Lattice constant c, by material and method

### PbSb2O6-type CaSb2O6 (P-31m)
| source | value | notes |
|---|---|---|
| expt. | 5.02 Å | PbSb2O6 type |
| HSE | 5.072 Å | calculated |
| r²SCAN | 5.031 Å | calculated |
| GGA-PBE | 5.114 Å | calculated |
| GGA-PBEsol | 5.025 Å | calculated |

### 2H-GaS
| source | value | notes |
|---|---|---|
| expt. | 15.49 Å | hexagonal, layered |
| expt. | 15.504 Å | 2H hexagonal (beta), X-ray diffraction |
| GGA-PBEsol | 16.03 Å | calculated |
| HSE | 17.08 Å | calculated |
| GGA-PBE | 17.61 Å | calculated |
| SCAN | 16 Å | calculated |
| DFT-LDA | 15.24 Å | calculated |

### α-alane (AlH3)
| source | value | notes |
|---|---|---|
| expt. | 11.804 Å | powder |
| expt. | 11.81 Å | hexagonal |
| DFT-LDA | 11.69 Å | calculated |
| PBE0 | 11.75 Å | calculated |
| GGA-PBE | 11.84 Å | calculated |
| GGA-PBEsol | 11.77 Å | calculated |
| r²SCAN | 11.75 Å | calculated |

### K3ZnH5 (I4/mcm)
| source | value | notes |
|---|---|---|
| expt. | 11.167 Å | diffraction |
| GGA-PBEsol | 10.99 Å | calculated |